Calculated properties

Hf1 S4 Zr1 (space group P-3m1), 2/2 superlattice
functional: rev-vdW-DF2
mean κ_lat (T = 300 K): 8.920 W/mK
κL (⊥ c, 300 K): 12.72 W/mK
κL along the c axis at room temperature: 1.310 W/mK
κl,avg (300 K, no isotope scattering): 9.052 W/mK

Pt1 Te2 (space group Fd-3m)
functional: PET-OMAD-S+D3(BJ) (machine-learned potential)
mean κ_lat (T = 300 K): 2.194 W/mK
κl,avg (300 K, no isotope scattering): 2.206 W/mK

C1 Ge1 Si2 (space group Pmm2)
functional: optPBE-vdW
mean atomic volume: 16.0 A^3/atom

Al3 Ir2 Lu1 (space group P6/mmm)
functional: HSE06 hybrid DFT
calculated bandgap energy: 0.00 eV

Ba2 Cd1 Ga6 Mg1 (space group C222)
functional: PET-OMAD-S (machine-learned potential)
GH: 25.63 GPa
E_Hill: 64.54 GPa
highest Γ-point phonon frequency of the simulation cell: 225.7 cm-1
mixing enthalpy with respect to I-4m2 BaMgGa3 and I-4m2 BaCdGa3: 0.004 meV atom⁻¹
VRH Poisson's ratio: 0.259
polycrystalline longitudinal elastic wave velocity vl: 3.630 km/s

C2 Ta1 Ti3 (space group P-3m1)
functional: GAM
enthalpy of formation: -0.23 eV per atom

Ir1 Rh1 W2 (space group P4/mmm)
functional: PET-OMAD-S (machine-learned potential)
remark: without LO-TO splitting
highest-frequency Γ mode without LO–TO splitting: 192 cm-1

Ir1 Pt1 (space group P4/nmm)
functional: DFT (PBEsol)
density ρ: 22.08 g/cm^3
mean distance to the closest neighbouring atom: 2.688 Å
lattice parameter along the a axis: 2.732 Å
lattice constant c: 7.801 Å
⟨d⟩ from the Ir site to its 12 NNs: 2.711 Å

Al1 Ga1 In4 N6 (space group Pm), uniaxial strain ε = +1% along [100]
functional: PET-OMat-S (machine-learned potential)
energy relative to the unstrained structure: 0.827 meV atom⁻¹
uniaxial stress σ (positive in tension): 1.858 GPa

Hf1 Se2 Te2 V1 (space group P-6m2), fixed HfMoSe2Te2 cell
functional: rVV10+SOC
density of states N(E) averaged over approximately EF ± 0.2 eV: 0.613 states/eV per atom
maximum local spin moment: 1.177 Bohr magnetons
magnitude of the largest atomic orbital magnetic moment: 0.009 Bohr magnetons

Ba1 F1 Ga1 Ge1 (space group P4/nmm)
functional: HSE06 hybrid DFT
density of states N(E) averaged over approximately EF ± 0.2 eV: 0.088 states/eV per atom

Be2 N3 P1 (space group Cmc21), under 10 GPa
functional: r2SCAN meta-GGA
longest P bond length in the first coordination shell: 1.685 Å
volume strain εV: -3.924 %

LaZnGe (space group P6/mmm)
functional: HSE06 hybrid DFT
calculated bandgap energy: 0.00 eV

Al1 Au1 Cu6 (space group P-6m2)
functional: HSE06 hybrid DFT
remark: doubtful
density of states N(E) averaged over approximately EF ± 0.2 eV: 0.170 states/eV per atom

Ca1 Pd3 Si6 Sr2 (space group C2/m), fixed Sr2CaNi3Si6 cell
functional: r2SCAN meta-GGA
density of states N(E) averaged over approximately EF ± 0.4 eV: 0.260 states/eV per atom

Mg2MnHgTe4 (space group P3m1)
functional: r2SCAN meta-GGA
remark: not the ground state
lowest Γ-point phonon frequency excluding acoustic modes (imaginary reported as negative): 21.74 cm-1

Ba3 Ca1 N2 O1 (space group P4/mmm)
functional: SevenNet-0 (machine-learned potential)
remark: without LO-TO splitting
highest-frequency Γ mode without LO–TO splitting: 418 cm-1

HfIrAg2 (space group P4/mmm)
functional: DFT (PBEsol)
elastic-constant Debye temperature TD: 212.7 K

Cs2 Mg1 Se6 Y2 Zn1 (space group Amm2)
functional: DD-r²SCANH
calculated bandgap energy: 4.05 eV

S2 V1 (space group P63/mmc)
functional: r²SCAN+D3(BJ)
density of states N(E) averaged over approximately EF ± 0.4 eV: 0.395 states/eV per atom
degree of spin polarisation around EF: 1.14 %
maximum local spin moment: 0.954 Bohr magnetons

GaAlNAs (space group P3m1), at 3 GPa
functional: TM
density of states N(E) averaged over approximately EF ± 0.2 eV: 0.139 states/eV per atom

Al3 Bi3 Cd2 Se3 Zn1 (space group Cm), fixed ZnCd2Al3Bi3Te3 cell
functional: DFT (PBEsol)
remark: without LO-TO splitting
highest-frequency Γ mode without LO–TO splitting: 294 cm-1

Au1 Cs1 Mn1 Te2 (space group Cmme), fixed CsAuHgTe2 cell
functional: r2SCAN meta-GGA
magnetic moment: 1.00 μ_B/atom

chalcopyrite MgSiAs2
functional: PET-OMAD-S (machine-learned potential)
mean atomic volume: 23.4 A^3/atom

Ca1 Cu2 Ge2 Sc1 (space group P-3m1)
functional: optB86b-vdW
density of states N(E) averaged over approximately EF ± 0.2 eV: 0.413 states/eV per atom

WCu4 (space group I4/m)
functional: MACE-MPA-0 (machine-learned potential)
remark: doubtful: it relaxed to a cell whose proportions differ from the given one's by over 8%
enthalpy of formation: 0.35 eV per atom

ferroelectric LiNbO3 (space group R3c)
functional: HSE06 hybrid DFT
calculated smallest direct gap: 5.096 eV
experiment: smallest direct gap 4.12 eV (optical absorption)

Co4 Ni2 Pt3 (space group C2/m)
functional: optB86b-vdW
magnetic moment: 1.01 μ_B/atom

Hf2 S6 Ti1 (space group C2/m)
functional: r²SCAN+rVV10
remark: without LO-TO splitting
highest-frequency Γ mode without LO–TO splitting: 347 cm-1

B1 Ba2 Cl1 N2 (space group R-3m)
functional: DFT (PBEsol)
mean atomic volume: 23.5 A^3/atom

Ag1 B1 S2 (space group C2/c), -1% (001) biaxial strain
functional: HSE06+D3
longest Ag bond length in the first coordination shell: 2.409 Å
εzz (z normal to the (001) plane): 0.903 %

S4 Se2 Sn3 (space group P3m1)
functional: MACE-MPA-0+D3(BJ) (machine-learned potential)
lowest Γ-point phonon frequency excluding acoustic modes (imaginary reported as negative): 19.94 cm-1